First-principles data

ScIn2GaO6 (space group R3, rhombohedral), neutral indium-on-scandium antisite (InSc), 40-atom host supercell, chemical potentials taken from the elemental phases | MACE-MPA-0 (machine-learned potential) | formation energy 4.8 eV
Na3AsSe3 (space group P2_13, cubic), silicon on the arsenic site (SiAs), 1/4 substitution | r2SCAN+rVV10 | net spin magnetisation per cell 1 μB | largest local magnetic moment (spin contribution) 0.214 μB
CsFe2As2 (space group I4/mmm, tetragonal), (101) surface, d_slab = 3.6 Å | PBE | WF 4.0 eV [expt.: CsFe2As2 (122-type iron arsenide, I4/mmm): work function = 1.3 eV ((001) face, photoemission spectroscopy)]
WMoS3Se (space group Cm), sheet, 3 layers | PBE0@PBE (remark: doubtful) | electron affinity (EA) 4.3 eV
Sb2STe2 (space group R3m), sheet, 1 layer | LDA (remark: doubtful: it includes the strain energy of another functional's geometry) | formation energy from the elements -0.1 eV per atom
beta-Si3N4, (0001) surface, d_slab = 7.3 Å | PW91 | calculated energy band gap 1.9 eV [expt.: bulk Si3N4 (amorphous): band gap = 5.0 eV (298 K)]
MnFeNi2 (space group I-4m2, tetragonal), (100) surface, d_slab = 5.2 Å | PBEsol (remark: not the ground state) | net spin moment 1.9 Bohr magnetons per atom
IrO2 (space group P42/mnm), (100) surface, 11.3 Å film | PBE | WF 6.1 eV
Ta5Nb (space group P2/m, monoclinic) | r2SCAN+D3(BJ)-ATM | volume per atom 18 Å³/atom
GaAl2N3 (space group P-3m1, trigonal), neutral nitrogen vacancy (VN) (next to 3 Al and 3 Ga), 24 atoms/cell | r2SCAN | average displacement of first-nearest-neighbor atoms away from the defect site -0.019 Å | maximum change in position of a host atom 0.089 Å
Ti4CN3 (space group Cmmm, orthorhombic) | r2SCAN | average DOS within approximately ±0.4 eV of the Fermi level 0.363 states/eV per atom
YNi5 (space group P6/mmm, hexagonal) | r2SCAN | average DOS within approximately ±0.4 eV of the Fermi level 0.850 states/eV per atom | degree of spin polarisation around EF -49.12 % | largest local magnetic moment (spin contribution) 0.447 μB
3C-SiC | PBE | bulk modulus 213 GPa [expt.: bulk modulus = 224 GPa (β (cubic))]
CuCrS2 (space group R3m, rhombohedral), (11-20) surface, d_slab = 5.2 Å | r2SCAN (remark: doubtful: it includes the strain energy of another functional's geometry) | surface energy γ 0.8 J/m²
In2SeS (space group P6_3mc, hexagonal) | PBE+D3(BJ) | me* 0.11 mₑ
Sn2GeSi (space group R3m), neutral Sn vacancy (next to 1 Si and 3 Sn), 28-atom cell, from the pure elements | r2SCAN (remark: doubtful: it includes the strain energy of another functional's geometry) | formation energy 1.1 eV
Ge5C (space group P-62m, hexagonal) | PBE | unit cell dimension a 6.590 Å | c-axis lattice parameter 6.138 Å
12R-PbI2 (space group R-3m, rhombohedral), two-dimensional crystal, 3-layer | PBE+D3(BJ) | electron affinity (EA) 3.8 eV
AlTaN2O (space group Cc, monoclinic), (010) surface, d_slab = 6.1 Å | B3LYP | calculated minimum direct band gap 2.635 eV
Cs2PbGeI4Br2 (space group I4/mmm, tetragonal) | PBEsol | maximum phonon frequency at Γ (simulation cell) 151.6 cm-1
NiCu, film with its surfaces parallel to the (100) planes, t_film ≈ 8 Å, surface ∥ parent {111}_cubic, outermost Cu → Ag | PBEsol | calculated energy band gap 0.0 eV
InAlCTe (space group R3m, rhombohedral), neutral indium vacancy (VIn), 28 atoms/cell | PBEsol (remark: doubtful: the result may have an error that comes from the set-up or the analysis) | average displacement of first-nearest-neighbor atoms away from the defect site 0.105 Å
TiNbAlC (space group P-3m1, trigonal), tungsten on the titanium site (WTi), 1/8 substitution | LAK (remark: doubtful: it includes the strain energy of another functional's geometry) | substitutional energy 0.9 eV
α-cristobalite SiO2, (100) surface, d_slab = 7.5 Å | HSE06 | calculated minimum direct band gap 7.433 eV [expt.: bulk SiO2 (P42/mnm): optical gap = 8.75 eV (single crystal, 290 K, optical absorption threshold)]
Ni2InSb (space group Pmn2_1, orthorhombic), (100) surface, d_slab = 3.8 Å | PBEsol | WF 4.3 eV
orthorhombic OsB2 (space group Pmmn) | r2SCAN | average DOS within approximately ±0.2 eV of the Fermi level 0.187 states/eV per atom
ScInCS (space group P3m1, trigonal), neutral sulfur vacancy (VS), 36-atom host supercell, chemical potentials taken from the elemental phases | PBEsol | formation energy 3.7 eV
Hf2P3I3 (space group Pm, monoclinic) | r2SCAN | average DOS within approximately ±0.2 eV of the Fermi level 0.164 states/eV per atom
MgBe5B4O12 (space group P2/m, monoclinic) | PBEsol | D_calc 3.141 g cm⁻³ | ⟨dNN⟩ 1.515 Å | unit cell dimension a 4.334 Å | b 7.765 Å | c-axis lattice parameter 4.838 Å | β angle of the conventional unit cell 98.55 °
Ga4TeSeS2, neutral S vacancy (site 1 of 2) in a sheet, 32-atom cell | PBEsol (remark: doubtful) | electron affinity (EA) 4.7 eV
Li3PS4 (space group I-42m, tetragonal), (100) surface, d_slab = 11.1 Å | PW91 | ionization energy 5.5 eV
anti-ThCr2Si2-type Gd2BiO2, (101) surface, d_slab = 3.7 Å | PBEsol | surface energy γ 0.9 J/m²